Simulation summary

| Compound | Space group | System | experiment | Method | Remark | Result |
|---|---|---|---|---|---|---|
| YPS | No. 62 | - | - | DFT (r2SCAN) | - | shear modulus 56 GPa; Young's modulus 137 GPa |
| BaZrN2 | No. 129 | - | - | the RPA on formation and cohesion (on r²SCAN's orbitals) | from hcp Zr | formation energy by the RPA -1.41 eV per atom |
| La12Y11GaO24(O2)12 | No. 8 | - | - | hybrid DFT (HSE06) | - | theoretical band gap 5.10 eV |
| BiZn15V16O48 | No. 1 | - | - | r²SCAN+U | the magnetic order is undecided | magnetic moment 0.21 μB/atom |
| Ca4Zn3Si | No. 25 | - | - | DFT (PBEsol) | - | volume 24.9 Å³/atom |
| Ba16Mn7CrO32 | No. 12 | - | - | r²SCANh | - | formation energy -2.63 eV/atom |
| Fe6CoGe | No. 166 | - | - | DFT (r2SCAN) | - | formation energy -0.08 eV/atom |
| Lu5Pd4Si6 | No. 12 | - | - | DFT (r2SCAN) | - | formation energy -0.93 eV/atom |
| Si2(CN2)N2 | No. 41 | - | - | hybrid DFT (HSE06) | - | theoretical band gap 5.78 eV |
| CsHgSbSe3 | Cmc21 | (111) surface | - | r²SCAN+rVV10 | - | surface energy 0.33 J/m2 |
| (0001) SrAl2O4 surface | No. 182 | - | - | band alignment in G0W0 (on r²SCAN's bands) | about 0.4 eV more on a face of like energy; the crystal distorts in a learned potential | ionisation energy by G0W0 at the most stable face 8.01 eV; electron affinity by G0W0 1.57 eV |
| HfNb2C3 | No. 12 | - | - | DFT (r2SCAN) | - | density 9.54 g/cm³; energy above competing phases 0 meV/atom; cohesive energy 7.81 eV/atom; states at Fermi level 0.29 per eV per atom |
| Cu2CdSiSe3S | No. 31 | - | - | r²SCAN+rVV10 | - | density 5.24 g/cm³; energy above competing phases 3 meV/atom; cohesive energy 3.70 eV/atom |
| ZrTc2 | P63/mmc | (10-12) surface | - | DFT (r2SCAN) | - | work function 3.95 eV |
| ZrTaSi | No. 139 | - | - | DFT (PBEsol) | - | bulk modulus 166 GPa |
| AgZn2AlS4 | I-42m | - | - | hybrid DFT (HSE06) | - | theoretical band gap 3.09 eV |
| Cs2SiS3 | No. 12 | - | - | DFT (r2SCAN) | - | formation energy -1.34 eV/atom |
| Ca2Pt2Si | No. 15 | neutral platinum-site vacancy (V_Pt), μ_Pt at the Pt-rich limit | - | DFT (r2SCAN) | - | formation energy 2.88 eV |
| double perovskite Sr2CuTeO6 | - | - | - | a search for hops corrected in HSE06 (with a learned potential, which alone relaxed some or all structures) | - | migration barrier for O by vacancies in all three directions, by HSE06 1.53 eV |
| La16Bi15GaO48 | No. 146 | - | - | hybrid DFT (HSE06) | - | theoretical band gap with spin-orbit coupling 3.81 eV; density 7.62 g/cm³; energy above competing phases 120 meV/atom |
| Ba4BiFeO8 | No. 65 | - | - | DFT (r2SCAN) | - | volume 16.4 Å³/atom |
| K2NaFeO3 | No. 67 | - | - | DFT (r2SCAN) | - | largest atomic moment 3.51 μB; magnetisation 0.00 T; lead of parallel spins over the best other order -234 meV per magnetic atom |
| (010) Ba2TiO4 surface | No. 14 | - | - | DFT (r2SCAN) | - | surface energy 0.67 J/m2 |
| RbCeTe2 | No. 166 | - | - | DFT (PBEsol) | - | formation energy -1.26 eV/atom |
| ZnRuO4 | No. 13 | - | - | r²SCAN+U | - | density 6.00 g/cm³; energy above competing phases 97 meV/atom |
| (11-20) ScIn3S6 surface | No. 146 | - | - | band alignment in G0W0 (on r²SCAN's bands) | about 0.6 eV less on a face of like energy; a learned potential puts a cut that couldn't be used 0.32 J/m² lower | ionisation energy by G0W0 7.66 eV |
| ScZrPt | No. 62 | - | - | DFT (r2SCAN) | - | volume 20.4 Å³/atom |
| SmVO4 | No. 141 | - | bulk modulus 129 GPa (powder, high-pressure X-ray diffraction in methanol-ethanol-water) | DFT (r2SCAN) | - | bulk modulus 134 GPa |
| HfTaC | No. 62 | - | - | a learned potential, on slabs that it relaxed and DFT didn't | - | mean surface energy of the equilibrium shape, from slabs that a learned potential relaxed and DFT didn't 2.98 J/m²; share of the equilibrium shape on its main form of face, from slabs that a learned potential relaxed and DFT didn't 30 %; flatness of the equilibrium shape, from slabs that a learned potential relaxed and DFT didn't 1.061; elongation of the equilibrium shape, from slabs that a learned potential relaxed and DFT didn't 1.02; sphericity of the equilibrium shape, from slabs that a learned potential relaxed and DFT didn't 0.96 |
| In3Mo15Se19 | P21/m | - | - | DFT (r2SCAN) | - | shear modulus 20 GPa; Young's modulus 51 GPa |
| Ba2Sr2Au3 | No. 199 | - | - | DFT (r2SCAN) | - | volume 34.2 Å³/atom |
| (110) MgGa2SnN4 surface | No. 31 | against: water | - | r²SCAN+rVV10 | about 0.6 eV more on a face of like energy | semilocal ionisation energy 5.60 eV; semilocal electron affinity 3.81 eV |